When tetragonal scheelite thallium(I) perrhenate (spin-paired calculation) is calculated with HSE06, the ΔH_f is -1.5 eV/atom.

When Mn6PtAu2 in Fmmm is calculated with r2SCAN, the net magnetization is 0.0 μB/atom.

In experiments on MgWO4 (P2/c), the formation enthalpy is -345.2 kcal/mol (298 K). When magnesium tungsten oxide in F-43m is calculated with HSE06, the ΔH_f is -2.4 eV/atom.

When WMoO6 in P-1 is calculated with r2SCAN+U, the average volume per atom is 13 A^3/atom.

Experimentally, Zn2Te3O8 (C2/c) has a formation enthalpy of -1722 kJ/mol (powder, 298.15 K, acid-solution calorimetry in 5 N HCl). We ran r2SCAN on zincospiroffite (Zn2Te3O8) and found that its ΔH_f is -1.3 eV/atom.

We ran r2SCAN on Ca2Co2SiC in Immm and found that its G-modulus is 46 GPa and its elastic modulus (E) is 120 GPa.

We ran r2SCAN+rVV10 on TlC4N3 in R-3c and found that its calculated band gap is 3.0 eV.

When Co2PdPt in I-4 is calculated with r2SCAN, the calculated band gap is 0.0 eV.

We ran r2SCAN on EuPt4Ge2 in Cmmm and found that its calculated band gap is 0.0 eV.

We ran r2SCAN on NaAuO2 in Cmcm and found that its ρ is 7.13 g/cm3, its energy above the convex hull of competing phases is 51 meV/atom and its cohesive energy (E_coh) is 3.40 eV/atom.

When manganese chromate in Cmcm is calculated with PBE+U, the ρ is 3.47 g/cm3.

In the lab, TaS2 (hexagonal) shows a density of 6.86 g/cm³ (298 K). When TaS2 in R-3m is calculated with r2SCAN+D3, the ρ is 6.97 g/cm3 and the D(E_F) is 0.52 per eV per atom.

When Tl2TeCl6 in Fm-3m is calculated with r2SCAN, the calculated min. direct gap is 2.91 eV.

We ran constrained RPA (on PBEsol's bands without spin) on copper hydroxide fluoride in Pc and found that its U_cRPA (frontier d bands) is 1.8 eV, its correlation strength U/W of the frontier d bands from constrained RPA is 1.19 and its ratio (cost of electron transfer between two ions)/(orbital broadening by hopping) is 1.39.

When Rb2Be3(CN2)4 in C222 is calculated with r2SCAN, the net magnetization is 0.0 μB/atom.

When LaNi2SbO6 in P63/m (compare: mixture) is calculated with LDA, the DFT-LDA atomic volume is 12.80 A^3/atom, the LDA-calculated formation enthalpy ΔH_f at 0 K is -1.871 eV/atom and the maximum atomic moment m_max within the LDA is 1.44 μ_B.

We ran r2SCAN on K2Na8O5 in I4/m and found that its ρ is 2.46 g/cm3, its energy above the convex hull of competing phases is 38 meV/atom and its cohesive energy (E_coh) is 2.92 eV/atom.

When TiRuO4 in I41/a is calculated with r2SCAN+U, the ΔH_f is -2.3 eV/atom.

When Ba2SrPb2O7 in Pca21 is calculated with DD-r2SCANH with spin-orbit coupling, the DD-r2SCANH minimum direct gap minus fundamental gap is 0.00 eV.

When CoReO4Br in P63mc is calculated with r2SCAN, the ΔH_f is -1.4 eV/atom.

We ran r2SCAN+U on KMn2O4 in P21/m and found that its ρ is 3.75 g/cm3.

Experiment gives H2MoO4 (phase not stated) a density of 3.112 g/cm³. When MoO3·H2O in Cm is calculated with r2SCAN+D4, the ρ is 3.53 g/cm3 and the energy above the convex hull of competing phases is 23 meV/atom.

We ran r2SCAN on BaSrSi2O6 in P21 and found that its ρ is 4.14 g/cm3, its energy above the convex hull of competing phases is 30 meV/atom and its cohesive energy (E_coh) is 6.25 eV/atom.

When TlScZrS6 in C2/m is calculated with r2SCAN+rVV10, the net magnetization is 0.0 μB/atom.